Computed values

CrB-type ZrPt was studied in DFT (LDA), where its formation energy from the elements equals -1.11 eV/atom. When it is measured, the formation enthalpy is -190 kJ/mol.
Within DFT (r2SCAN), ZrSi2 (Cmcm) is found to have a lattice parameter a of 3.688 angstrom, a unit-cell parameter b of 14.885 angstrom and a length of lattice vector c of 3.663 angstrom. Experiment gives ZrSi2 (Cmcm) a = 3.697, b = 14.74, c = 3.666 Å (powder, Debye-Scherrer X-ray diffraction, on the paper's own axes).
LiGdF4 (I41/a) was studied in BEEF-vdW, where its C33 equals 135 GPa, its C44 equals 35.5 GPa and its C66 equals 28.5 GPa.
Within PBE+D3, Tl2TeBr6 (P4/mnc) (remark: D3 may have made this false) is found to have a lattice parameter a of 7.583 angstrom and a length of lattice vector c of 10.796 angstrom. Experimentally, it has a = 7.468 Å (X-ray powder diffraction).
Within r²SCANh, hexagonal FeGe (P6/mmm) is found to have a formation energy from the elements of 0.05 eV/atom.
Within DFT (r2SCAN), pyrophanite (MnTiO3) (R-3) is found to have a lattice parameter a of 5.116 angstrom and a length of lattice vector c of 14.216 angstrom. In experiments on it, a = 5.137 Å (ilmenite, 298 K).
Within BLYP, rock-salt BaO (Fm-3m) is found to have a C33 of 104 GPa, a C44 of 37.3 GPa and a C66 of 37.3 GPa. As measured, it has a C44 of 34.4 GPa (cubic, single crystal, 298 K).
Within r²SCANh, TmIn3 (Pm-3m) is found to have an average volume per atom of 23.9 Å3/atom. As measured, it has a volume of 23.53 Å³/atom (diffraction).
δ-MoN (P63mc) was studied in DFT (LDA), where its lattice parameter a equals 5.650 angstrom and its length of lattice vector c equals 5.591 angstrom. Experimentally, it has a = 5.725, c = 5.608 Å (hexagonal, N superlattice).
Within rev-vdW-DF2, monazite-type SrSeO4 is found to have an average volume per atom of 14.7 Å3/atom. In the lab, SrSeO4 (P21/c) shows a volume of 14.52 Å³/atom (diffraction).
Cs2PdSe8 (I41/acd) (structure relaxed with r2SCAN+rVV10) was studied in hybrid DFT (HSE06), where its computed band gap Eg equals 2.05 eV.
Within BEEF-vdW, hexagonal VB2 is found to have an average volume per atom of 7.8 Å3/atom. As measured, it has a volume of 7.93 Å³/atom (295 K, diffraction).
Within B3LYP, NbS2Cl2 (C2/m) (remark: it relaxed far from the starting structure) is found to have a lattice parameter a of 6.441 angstrom, a unit-cell parameter b of 11.290 angstrom, a length of lattice vector c of 10.992 angstrom and a beta of 106.64 °. Measurements on it find a = 6.278, b = 11.091, c = 6.693 Å (crystal structure determination, on the paper's own axes).
TlCl (Pm-3m) (on the r2SCAN+rVV10 structure) was studied in G0W0 from r²SCAN, plus r²SCAN's shift by spin-orbit coupling, where its computed minimum direct band gap equals 3.45 eV. In experiments on it, the smallest direct gap is 3.41 eV (CsCl structure, 4.2 K, X6+ to X6-).
Li2In2SiSe6 (Cc) was studied in vdW-DF-cx, where its lattice parameter a equals 12.641 angstrom, its unit-cell parameter b equals 7.344 angstrom, its length of lattice vector c equals 12.602 angstrom and its beta equals 110.05 °. Experiment gives it a = 12.621, b = 7.379, c = 12.58 Å (single crystal, 296 K, single-crystal diffraction, on the paper's own axes).
Within r²SCAN+D3, zinc-blende HgSe (F-43m) is found to have a lattice parameter a of 6.149 angstrom. Experimentally, it has a = 6.084 Å (zincblende, 298 K).
ThSi2-type BaGe2 was studied in BEEF-vdW, where its formation energy from the elements equals -0.52 eV/atom.
Within HSEsol, rutile NiF2 is found to have a spin moment per Ni atom of 1.75 μB. In experiments on it, the ordered moment is 2 μB (tetragonal, for Ni, 23 K).
cadmoselite (CdSe) was studied in hybrid DFT (HSE06), where its C33 equals 81.2 GPa, its C44 equals 14.1 GPa and its C66 equals 15.7 GPa. As measured, it has a C33 of 83.55 GPa (hexagonal, single crystal, 298 K), a C44 of 13.15 GPa (wurtzite, single crystal, 298 K, adiabatic) and a C66 of 14.4 GPa (wurtzite, single crystal).
Within r²SCANh, red bronze KMo3O9 is found to have a formation energy from the elements of -2.12 eV/atom.
double perovskite Ba2CoWO6 was studied in DFT (r2SCAN), where its formation energy from the elements equals -2.62 eV/atom.
tetragonal LiLuF4 was studied in BLYP, where its isotropic shear modulus equals 34.7 GPa, its isotropic modulus of elasticity E equals 90.8 GPa, its aggregate Poisson's ratio equals 0.309, its C11 equals 123 GPa, its C12 equals 48.0 GPa and its C13 equals 56.1 GPa.
Pb3Bi2S6 (Cmcm) was studied in DFT (LDA), where its computed band gap Eg equals 0.51 eV.
Within RPBE, Cr2SiO4 (Fddd) is found to have a lattice parameter a of 5.769 angstrom, a unit-cell parameter b of 10.391 angstrom and a length of lattice vector c of 11.147 angstrom. Measurements on it find a = 5.7, b = 9.585, c = 11.165 Å (diffraction, on the paper's own axes).
alpha-P4S3 was studied in PET-OMATPES (a learned potential that was trained on r²SCAN), at its own relaxed structure and not DFT's, where its average volume per atom equals 26.4 Å3/atom. Experiment gives it a volume of 24.29 Å³/atom (diffraction).
cubic KZnF3 was studied in DFT (LDA), where its optical permittivity ε_opt equals 2.46. Experimentally, KZnF3 (Pm-3m) has an electronic permittivity of 2.17 (single crystal, infrared reflectivity at room temperature).
pyrochlore Cd2Re2O7 was studied in DFT (r2SCAN), where its average volume per atom equals 12.2 Å3/atom. When it is measured, the volume is 12.13 Å³/atom (diffraction).
Within revPBE+D3, AgAlTe2 (I-42d) is found to have an average volume per atom of 29.5 Å3/atom. In experiments on it, the volume is 29.31 Å³/atom (diffraction).
BaMn2As2 (I4/mmm) was studied in rVV10, where its formation energy from the elements equals -0.61 eV/atom.
LiV3O8 (P21/m) was studied in PBE+U (remark: without LO-TO splitting), where its highest Γ-point phonon frequency equals 1024 cm^-1.
AlO(OH) (Pmn21) was studied in HSE06+D3, where its compression modulus equals 184 GPa. Experimentally, it has a bulk modulus of 162.9 GPa (single crystal, Brillouin scattering).
Fe2CoGa (F-43m) was studied in rVV10, where its formation energy from the elements equals -0.11 eV/atom.